Calculated properties

When AlGeAsO6 [Pmn21, #31] is calculated with r²SCAN, the magnetic moment per atom is 0.00 Bohr magnetons per atom.

We ran r²SCAN on YLaN2 [Pnma, #62] and found that its V/N is 19.2 Å^3/atom.

When aluminum oxide [C2/c, #15] (ion: Cu, by: interstitial, directions: 1) is calculated with PBEsol (on a learned potential's structures, which DFT didn't relax again where its forces were small, with any size correction from that potential's own relaxations) (remark: here with no correction for the supercell's size), the interstitial Cu migration barrier along the lowest-energy path is 3.13 eV.

When Sc4AsS3 [I4/mmm, #139] is calculated with r²SCAN+rVV10, the magnetic moment per atom is 0.00 Bohr magnetons per atom.

We ran r²SCAN on columbite-type zinc metavanadate and found that its elastic shear modulus is 61 GPa and its elastic modulus (E) is 163 GPa.

When Sn2CaSr2O7 [Cmc21, #36] is calculated with HSE06, the calculated smallest direct band-gap energy Eg,dir is 4.61 eV.

We ran r²SCAN on AlTi2GeSbTe [P-4m2, #115] and found that its V/N is 19.3 Å^3/atom.

When Hf4O10C [P-1, #2] is calculated with r²SCAN, the calculated smallest direct band-gap energy Eg,dir is 5.01 eV.

We ran HSE06 on Mo12Mg7Rb2O32 [P3m1, #156] and found that its calculated energy gap is 0.00 eV.

We ran r²SCAN+rVV10 on Zr2S [P63/mmc, #194] and found that its ρ is 5.86 g/cc, its ΔE vs. competing phases is 35 meV atom⁻¹, its energy of cohesion is 6.27 eV per atom and its D(EF) is 0.36 per eV per atom.

We ran r²SCAN on MgCa3O [Pm-3m, #221] and found that its ρ is 2.19 g/cc, its ΔE vs. competing phases is 84 meV atom⁻¹, its energy of cohesion is 3.40 eV per atom and its D(EF) is 0.52 per eV per atom.

When gallium trichloride [P21/c, #14] is calculated with optB86b-vdW, the V/N is 27.3 Å^3/atom. In the lab, GaCl3 (C2/m) shows a volume of 29.31 Å³/atom (diffraction).

When AlHg2Pd2 [Cmmm, #65] is calculated with r²SCAN, the V/N is 17.5 Å^3/atom.

We ran r²SCAN on W6GdLa3O23S [P1, #1] and found that its V/N is 15.3 Å^3/atom.

We ran HSE06 on Mn12AgSe12At [P1, #1] and found that its ρ is 4.61 g/cc and its ΔE vs. competing phases is 42 meV atom⁻¹.

We ran r²SCAN on GaAlSiO5 [Pnma] and found that its V/N is 10.7 Å^3/atom.